DFT results

At the PBEsol level, AlTaO4 [Cmmm] (under 9 GPa) shows a calculated electronic band gap of 1.9 eV.
According to PBEsol, Sr2TiPbO6 [I4/m] (remark: doubtful) has a reciprocal of the direction-averaged inverse hole effective mass of 2.282 m_e.
At the PBE+D3(BJ) level, Ga4Se3S [P3m1] shows a ΔEf of -0.6 eV atom⁻¹.
According to PBEsol, Ba2PbBi2 [Cmc21] has a ΔEf of -0.7 eV atom⁻¹.
According to PBEsol, ordered Ta0.5Nb0.5C [Pmm2] (remark: without LO-TO splitting) has a highest-frequency Γ mode without LO–TO splitting of 568 1/cm.
At the MACE-MPA-0+D3(BJ) (machine-learned potential) level, orthorhombic Ba2In2O5 (+1% [001] uniaxial strain) shows an energy difference ΔE with respect to the unstrained lattice of 0.612 meV atom⁻¹ and a uniaxial stress σ (positive in tension) of 1.122 GPa.
According to WC, ordered AlP0.5As0.5 [P3m1] has a calculated electronic band gap of 1.6 eV.
At the r2SCAN level, A15 Cr3Ge (-2% [110] uniaxial strain) shows a calculated electronic band gap of 0.0 eV. In the lab, unstrained Cr3Ge (A15, Pm-3n) shows a band gap of 0 eV (a metal, no gap).
At the MACE-MPA-0 (machine-learned potential) level, MgCl2 [P4_2/mnm] (-1% isotropic strain within the (001) plane) shows an energy difference ΔE with respect to the unstrained lattice of 0.772 meV atom⁻¹ and an average in-plane stress (tensile positive) of -0.562 GPa.
According to GLLB-SC, a sheet of W2MoSe6 has a reciprocal of the direction-averaged inverse hole effective mass of 0.492 m_e.
According to PBE, GeSi2O6 [C222] (+1.5% isotropic strain within the (001) plane) (remark: doubtful) has a reciprocal of the direction-averaged inverse hole effective mass of 2.657 m_e.
According to HSE06@PBE, tetragonal GeO2 (+3% isotropic strain within the (001) plane) has a calculated Eg^dir of 2.782 eV. As measured, unstrained GeO2 (rutile, P42/mnm) has an optical gap of 5.35 eV (direct-allowed transition).
According to PBE, a sheet of NbMoSe2Te2 (-1.5% biaxial strain in its plane) (remark: doubtful) has a WF of 5.0 eV.
At the PBEsol level, ordered Sn0.1Ge0.9 [Imm2] shows a ΔEf of 0.0 eV atom⁻¹.
At the PBE level, α-HFeO2 shows a reciprocal of the direction-averaged inverse hole effective mass of 1.427 m_e and a maximum spin magnetic moment on a single atom of 3.398 Bohr magnetons. As measured, it has an ordered moment of 3.8 μB (goethite, for Fe).
At the r2SCAN level, SnMgSiGeN4 [Cm] (-1% isotropic strain within the (001) plane) shows a first-shell Mg bond distance (max.) of 2.139 Å and a strain perpendicular to the (001) plane of 0.596 %.
At the PBE level, LaRe3Si2 [P6/mmm] (+1% isotropic strain within the (0001) plane) shows a calculated electronic band gap of 0.0 eV.
According to PET-OMAD-S (machine-learned potential), MgZn2O3 [P6_3mc] (+2.4% [1-100] uniaxial strain) has an energy difference ΔE with respect to the unstrained lattice of 2.470 meV atom⁻¹ and a uniaxial stress σ (positive in tension) of 2.865 GPa.
At the SevenNet-l3i5 (machine-learned potential) level, β-Ag2Te [P21/c] (-0.75% biaxial strain in the (001) plane) shows a V/N of 23 Å³ per atom. In experiments on unstrained Ag2Te (P21/c), the volume is 22.61 Å³/atom (diffraction).
At the LDA level, ZrTi3Si4 [Pm] (at 2 GPa) shows a V/N of 15 Å³ per atom.
According to r2SCAN, Cd2HgS2Se [P3m1] (+0.8% isotropic strain within the (0001) plane) has a lowest optical phonon frequency at Γ (imaginary shown as negative) of 23.34 1/cm.
According to LDA, InGaN2 [Pmn21] (+2% biaxial strain in the (001) plane) has a calculated electronic band gap of 0.3 eV. Measurements on In0.5Ga0.5N (alloy, wurtzite, P63mc) find a band gap of 1.75 eV (film, 295 K, optical absorption).
At the r2SCAN level, CoAgAl2 [P4/mmm] (NSP calculation) (remark: doubtful: it includes the strain energy of another functional's geometry) shows a ΔE vs. the FM-initialized calculation of 121.9 meV per Co atom.
According to PBEsol, FeNiBi2 [Cmmm] has a V/N of 20 Å³ per atom.
According to LDA, a sheet of CrSe2 (on the lattice of VSe2) has a magnetic moment of 0.0 μB/atom.
According to r2SCAN, MoW2Se9 [Cmmm] has a V/N of 32 Å³ per atom.
At the PBE level, ordered K0.5Rb0.5AlGeO4 [P3] (+3% isotropic strain within the (0001) plane) shows a V/N of 17 Å³ per atom.
At the PBE level, ordered Ga0.5Al0.5P0.5Sb0.5 [I2_12_12_1] shows a lattice parameter a of 5.850 Å, a lattice parameter b of 5.850 Å, a c lattice constant of 11.77 Å, a density of 4.113 g/cm³, an average nearest-neighbour interatomic distance of 2.491 Å and a shortest P–neighbor distance in the first coordination shell of 2.437 Å.
At the MACE-MPA-0 (machine-learned potential) level, TiTaGe2 [R-3m] shows a lowest optical phonon frequency at Γ (imaginary shown as negative) of 133.1 1/cm.
At the PBEsol+D3(BJ) level, AlB3N2P2 [Pmm2] shows a calculated Eg^dir of 1.139 eV.
According to PBE+D3(BJ), alpha-CaAlF5 [C2/c] has a reciprocal of the direction-averaged inverse hole effective mass of 5.046 m_e.
At the r2SCAN level, CeAg2Ge2 [I4/mmm] shows a magnetic moment of 0.2 μB/atom. When it is measured, the saturation moment per atom is 0.32 μB (in a saturating field, along a, 2 K, SQUID magnetisation at 70 kOe along [100]).